DFT results

## monoclinic AuAsS2 in Pm, No. 6
BEEF-vdW results
volume: 27.4 Å³ per atom

## monoclinic Mg6Ga3Si2Ge in C2, No. 5, -2.4% (001) biaxial strain
HISS results
volume: 18.8 Å³ per atom

## monoclinic Sn2TaNbO7 (tin tantalum niobium oxide) in Cm, No. 8, +2% uniaxial deformation along [001]
r2SCAN meta-GGA results
volume: 14.3 Å³ per atom

## orthorhombic Ta2SiC in Immm, No. 71
r2SCAN+SOC results
volume: 14.6 Å³ per atom

## cubic MnNi3S4 (manganese nickel sulfide) in P-43m, No. 215
HSE06 hybrid DFT results
volume: 16.6 Å³ per atom

## hexagonal VP (vanadium phosphide) in P-6m2, No. 187
r2SCAN meta-GGA results
volume: 13.3 Å³ per atom
expt.: VP (P63/mmc): volume = 13.62 Å³/atom (diffraction)

## hexagonal Ir-Ru compound IrRu3 in P63/mmc, No. 194
HISS results
volume: 13.2 Å³ per atom

## RuAl in P213
r2SCAN+SOC results
volume: 13.8 Å³ per atom
expt.: RuAl (Pm-3m): volume = 13.39 Å³/atom (diffraction)

## tetragonal Ta-Hg compound Ta5Hg in P4/mmm, No. 123
TPSS results
volume: 18.5 Å³ per atom

## rock-salt PbTe in Fm-3m, No. 225
WC results
volume: 33.9 Å³ per atom
expt.: volume = 33.90 Å³/atom (diffraction)

## tetragonal Zr-Ta-Pt compound ZrTa5Pt2 in P-4m2, No. 115
LAK results
volume: 18.2 Å³ per atom

## diamond cubic Sn
r2SCAN meta-GGA results
volume: 35.4 Å³ per atom
expt.: volume = 34.19 Å³/atom (diffraction)

## tetragonal NaAlTe2 (sodium aluminum telluride) in I-42d, No. 122
revM06 results
remark: doubtful: it relaxed to a cell whose proportions differ from the given one's by over 8%
volume: 32.9 Å³ per atom

## hexagonal LaRuGe (lanthanum ruthenium germanide) in P63/mmc, No. 194
r2SCAN meta-GGA results
volume: 22.4 Å³ per atom

## orthorhombic Sc-Ru-Al compound Sc2Ru3Al in Cmmm, No. 65
DFT (PBEsol) results
volume: 15.0 Å³ per atom

## wurtzite ZnTe in P63mc, +1.2% biaxial strain in the (0001) plane
Stillinger-Weber (force field) results
volume: 28.8 Å³ per atom
expt.: unstrained ZnTe (P63mc): volume = 27.59 Å³/atom (diffraction)

## LaPdGa2Si in Imm2
HSE06 hybrid DFT results
volume: 19.0 Å³ per atom

## monoclinic CrFe2I6 (chromium iron iodide) in C2/m, No. 12
r2SCAN+rVV10 results
volume: 31.9 Å³ per atom

## cubic CH4 in I-43m, No. 217, pressure: 0.5 GPa
vdW-DF3-opt2 results
remark: doubtful: the pseudopotential, basis or grid may have caused an error
volume: 8.3 Å³ per atom

## zinc-blende CdS in F-43m, -1% uniaxial strain along [001]
PET-OMat-S (machine-learned potential) results
volume: 26.1 Å³ per atom
expt.: unstrained CdS (F-43m): volume = 24.81 Å³/atom (diffraction)

## cubic Co-Al compound CoAl in P213, No. 198
SevenNet-l3i5 (machine-learned potential) results
volume: 12.3 Å³ per atom

## tetragonal SrCr2C2 (strontium chromium carbide) in I4/mmm, No. 139
r2SCAN meta-GGA results
volume: 14.5 Å³ per atom

## trigonal B6P2AsSb3 in P3m1, No. 156, -2.4% (10-10) biaxial strain
HSE06 hybrid DFT results
volume: 14.4 Å³ per atom

## α-cristobalite SiO2 in P41212, +2% biaxial strain in the (110) plane
DFT (PBEsol) results
volume: 15.4 Å³ per atom
expt.: unstrained SiO2 (P41212): volume = 14.11 Å³/atom (10 K, diffraction)

## tetragonal La-Mn-Ga compound LaMn2Ga2 in I4/mmm, No. 139
DFT-LDA results
remark: not the ground state
volume: 17.5 Å³ per atom

## rhombohedral InGa6P5As2 in R3m, No. 160
GFN1-xTB (tight binding) results
volume: 23.1 Å³ per atom

## tetragonal Ca2SeH2 in I4/mmm, No. 139
r2SCAN-L results
volume: 16.6 Å³ per atom

## trigonal Ge2Si in P-3m1, No. 164
r2SCAN meta-GGA results
volume: 21.8 Å³ per atom

## rhombohedral RbAu3Si (rubidium gold silicide) in R3m, No. 160
optB88-vdW results
volume: 23.8 Å³ per atom

## trigonal In4P2AsSb in P3m1, No. 156, pressure: 2 GPa
CHGNet 0.3.0 (machine-learned potential) results
remark: doubtful: it relaxed to a cell whose proportions differ from the given one's by over 8%
volume: 27.9 Å³ per atom

## AgAlS2 in P42/m
TPSS results
volume: 30.9 Å³ per atom
expt.: AgAlS2 (P3m1): volume = 18.14 Å³/atom (diffraction)

## YAP (YAlO3), pressure: 9 GPa
DFT-LDA results
volume: 9.4 Å³ per atom
expt.: YAlO3 (P63/mmc) at ambient pressure: volume = 12.34 Å³/atom (diffraction)